At the SevenNet-0 (machine-learned potential) level, AlBNSb (Cm, no. 8) (-1.5% [010] uniaxial strain) shows a strain energy E_s of 1.556 meV per atom and a σ_uniaxial (tensile > 0) of -2.021 GPa.
At the PBE level, YGe₂ (P6/mmm, no. 191) shows an electronic density of states near the Fermi level (within about 0.2 eV) of 0.460 states/eV per atom and an average Fermi velocity of 7.061 10⁵ m/s.
According to r2SCAN+D3(BJ)-ATM, YNbO₄ (yttrium niobate) (P4̄m2, no. 115) (remark: doubtful) has a directionally averaged hole effective mass (harmonic mean) of 1.401 m0.
At the PBEsol level, C15 ScAl₂ (ε_biax = +4.5% in the (001) plane, all other strains zero) shows a minimum optical phonon frequency ω_min at the Γ point (imaginary modes negative) of 133.7 cm^-1.
At the PBEsol level, ScInGa₂O₆ (R3, no. 146) (-3.6% [11̄00] uniaxial strain) shows a unit-cell edge length c of 14.18 Å, a crystal density of 6.077 g cm⁻³, a mean nearest-neighbour (NN) spacing of 1.962 Å, a shortest center-to-vertex distance in the Ga coordination polyhedron of 1.919 Å, a largest Ga–ligand distance in the first coordination shell of 2.112 Å and a mean strain normal to the load axis of 1.272 %.
According to PET-MAD-S 1.6 (machine-learned potential), a nanosheet of TiSe₂ (titanium diselenide) (in-plane strain: +3%, biaxial) (remark: without LO-TO splitting) has a highest optical phonon frequency at Γ of 297 cm^-1.
At the PBE level, PbSi₂CGe₂ (P3m1, no. 156) shows an average volume per atom of 19.0 Å³/atom.
At the HSE06 level, Sc2InAlO6 (R3) (+2% biaxial strain in the (0001) plane, other dimensions held) shows a calculated E_gap of 5.25 eV.
At the PBEsol level, Co₂Ni₂Cu (R3̄m, no. 166) (under biaxial strain of -3% in the (0001) plane) shows an average volume per atom of 10.1 Å³/atom.
At the PBE level, Ba₂CrReO₆ (Fm3̄m, no. 225) (remark: doubtful) shows a crystal density of 7.807 g cm⁻³, a mean nearest-neighbour (NN) spacing of 2.165 Å, a length of lattice vector a of 8.031 Å and a ⟨d_NN⟩ (Ba site, 12-fold coordination) of 2.840 Å.
According to SevenNet-l3i5 (machine-learned potential), LuAu₂In (Fm3̄m, no. 225) (under biaxial strain of -1.5% in the (001) plane) has an average volume per atom of 20.6 Å³/atom. Measurements on unstrained LuAu2In (Fm-3m) find a volume of 19.84 Å³/atom (diffraction).
At the PBEsol level, GeC3O8 (C2) shows a bulk modulus of 91 GPa.
According to MACE-MPA-0 (machine-learned potential), CaSnO3 (R-3) has an average volume per atom of 13.9 Å³/atom. Measurements on it find a volume of 13.29 Å³/atom (diffraction).
According to PBE, cubic SrTiO3 (Pm-3m) (-1% biaxial strain in the (110) plane) has a crystal density of 5.046 g cm⁻³, a mean nearest-neighbour (NN) spacing of 2.119 Å, a shortest center-to-vertex distance in the Sr coordination polyhedron of 2.759 Å, a largest Sr–ligand distance in the first coordination shell of 2.804 Å and an out-of-plane strain normal to (110) of 0.624 %. Experimentally, unstrained SrTiO3 (Pm-3m) has a density of 5.1 g/cm³.
At the MACE-MPA-0 (machine-learned potential) level, Zr₂VN (P6₃/mmc, no. 194) shows an elastic modulus C11 of 98.21 GPa, an elastic modulus C12 of 223.7 GPa, an elastic modulus C13 of 71.73 GPa, an elastic modulus C33 of 204.4 GPa and an elastic modulus C44 of 12.85 GPa.
According to Stillinger-Weber (force field), Hg₆Se₅Te (P3m1, no. 156) has an elastic modulus C44 of 16.10 GPa, a Hill-averaged Poisson ratio of 0.342, a v_L (polycrystal) of 2.958 km/s, a transverse sound velocity v_t of the polycrystalline aggregate of 1.450 km/s and a θ_D from elastic constants of 157.8 K.
According to rev-vdW-DF2, SnGeO₂ (P4mm, no. 99) has a CBM effective mass of 0.28 m0.
According to PET-OMAD-S (machine-learned potential), WO₃ (tungsten trioxide) (Pm3̄m, no. 221) (-2% [110] uniaxial strain) (remark: without LO-TO splitting) has a highest optical phonon frequency at Γ of 614 cm^-1.
According to PBEsol, NaIO2F2 (Cmcm) (+2.4% biaxial strain in the (010) plane, other dimensions held) has a mean nearest-neighbour (NN) spacing of 1.973 Å, a shortest center-to-vertex distance in the Na coordination polyhedron of 2.342 Å and a largest Na–ligand distance in the first coordination shell of 2.425 Å.
At the optB88-vdW level, ZnGeN2 (R-3m) shows a directionally averaged hole effective mass (harmonic mean) of 0.639 m0, a VRH shear modulus G of 117.9 GPa, an E_Hill of 294.9 GPa, an elastic modulus C11 of 400.4 GPa and an elastic modulus C12 of 107.5 GPa.
At the PBEsol level, a sheet of Mo3S4Te2 (-1.6% uniaxial strain along a shortest lattice vector) (remark: doubtful) shows an E_vac − E_CBM of 3.44 eV.
According to PBEsol, Pb2ZrTiO6 (I4mm) has a length of lattice vector a of 5.669 Å, a unit-cell edge length c of 8.296 Å, a crystal density of 8.090 g cm⁻³, a mean nearest-neighbour (NN) spacing of 2.051 Å, a shortest center-to-vertex distance in the Pb coordination polyhedron of 2.545 Å and a largest Pb–ligand distance in the first coordination shell of 2.873 Å.
According to r2SCAN, BaTi2HfO6 (R32) (at 9 GPa) has a magnetization M of 0.18 μ_B/atom.
At the PBEsol level, TaVN₂ (P6̄m2, no. 187) shows a formation enthalpy of -1.33 eV per atom.